Computed values

[r²SCAN] Sc2NiRh [P4/mmm]: formation energy per atom = -0.75 eV atom⁻¹
[r2SCAN+U] FeSr2SbO6 [C2/m, no. 12]: Fe spin moment magnitude (with SOC) = 4.01 μB
[r²SCAN] SnGaAu2Ca [P4/nmm, no. 129]: absorptive part of the interband relative permittivity at 0.5 eV = 48, absorptive part of the interband relative permittivity at 0.75 eV = 32, absorptive part of the interband relative permittivity at 1 eV = 39, absorptive part of the interband relative permittivity at 1.25 eV = 33, absorptive part of the interband relative permittivity at 1.5 eV = 22, absorptive part of the interband relative permittivity at 2 eV = 14
[r²SCAN] Hf2SbAs [R3m]: DOS at the Fermi level (SOC included) = 0.05 per eV per atom
[r²SCAN] Rh2PdPt3 [P4/mmm]: average Bader volume of Rh = 13.4 Å³, average Bader volume of Pd = 14.1 Å³, average Bader volume of Pt = 15.8 Å³
[r2SCAN+rVV10] K2CeScS4 [P2/m]: Sc–S nearest-neighbor distance = 2.63 angstrom, Ce–S nearest-neighbor distance = 2.83 angstrom, K–S nearest-neighbor distance = 3.10 angstrom
[r2SCAN+rVV10] vacancy-ordered double perovskite Rb2PdBr6 [Fm-3m]: average volume per atom = 30.4 Å³/atom [measured: volume = 27.94 Å³/atom (diffraction)]
[r²SCAN] Zn8MgY3 [R3m, no. 160]: absorption cross section per unit volume of a small sphere in water from 400 to 700 nm = 19 μm²/μm³, absorption cross section per unit volume of a small sphere in water from 700 to 1350 nm = 3.9 μm²/μm³